ZrHfSe$_3$Te [P3m1, No. 156], -0.75% axial strain in the [1$\bar{1}$00] direction; r2SCAN+D3(BJ) (remark: without LO-TO splitting); highest Γ-point phonon frequency: 254 cm-1
In$_3$Pd$_2$ [P$\bar{3}$m1, No. 164], +1.2% axial strain in the [0001] direction; HSE06 (remark: doubtful: the k-mesh, or the interpolation on it, may be too coarse; without LO-TO splitting); highest Γ-point phonon frequency: 174 cm-1
LiBa$_2$O$_2$Br [R$\bar{3}$m, No. 166], using the Sr$_2$LiO$_2$Br cell parameters; r2SCAN+D4 (remark: without LO-TO splitting); highest Γ-point phonon frequency: 1003 cm-1
SiO2 [Ibam], -3.6% biaxial strain in the (010) plane; PBEsol (remark: without LO-TO splitting); highest Γ-point phonon frequency: 1216 cm-1 [observed: unstrained SiO2 (rutile (stishovite), P42/mnm): highest zone-centre phonon = 967 cm⁻¹ (Raman scattering)]
MnTiF6 [Fm-3m]; MACE-MPA-0 (machine-learned potential) (remark: without LO-TO splitting); highest Γ-point phonon frequency: 629 cm-1
Al$_3$InP$_2$SbAs [Amm2, No. 38], at p = 1.5 GPa; GFN1-xTB (tight binding) (remark: without LO-TO splitting); highest Γ-point phonon frequency: 423 cm-1
Tl$_3$AsSe$_3$ [R3m, No. 160], at p = 1.5 GPa; PET-MAD-S 1.6 (machine-learned potential) (remark: without LO-TO splitting); highest Γ-point phonon frequency: 239 cm-1
Ga$_5$NP$_4$ [Imm2, No. 44]; PET-MAD-S 1.6 (machine-learned potential) (remark: without LO-TO splitting); highest Γ-point phonon frequency: 567 cm-1
MoTaSi [P$\bar{6}$2m, No. 189]; HSE06 (remark: without LO-TO splitting); highest Γ-point phonon frequency: 466 cm-1
Pb$_5$Sn$_3$Rh$_4$ [P$\bar{4}$3m, No. 215], +2.4% axial strain in the [110] direction; SevenNet-l3i5 (machine-learned potential) (remark: without LO-TO splitting); highest Γ-point phonon frequency: 125 cm-1
TaCu2In [Fm-3m]; HSE06 (remark: without LO-TO splitting); highest Γ-point phonon frequency: 181 cm-1
NaAlS2 [C2/c], on the lattice of InAlS2; PBEsol (remark: without LO-TO splitting); highest Γ-point phonon frequency: 500 cm-1
LiAgGa2S4 [I-42m]; r2SCAN (remark: without LO-TO splitting); highest Γ-point phonon frequency: 394 cm-1
Zn$_3$BeS$_4$ [P$\bar{4}$3m, No. 215]; LDA (remark: without LO-TO splitting); highest Γ-point phonon frequency: 522 cm-1
Mg$_4$S$_2$SeTe [R3m, No. 160]; PET-MAD-S 1.6 (machine-learned potential) (remark: without LO-TO splitting); highest Γ-point phonon frequency: 381 cm-1
InIrFeHf [F$\bar{4}$3m, No. 216], ε$_{biax}$ = +2.4% in the (110) plane, all other strains zero; PET-MAD-S 1.6 (machine-learned potential) (remark: without LO-TO splitting); highest Γ-point phonon frequency: 204 cm-1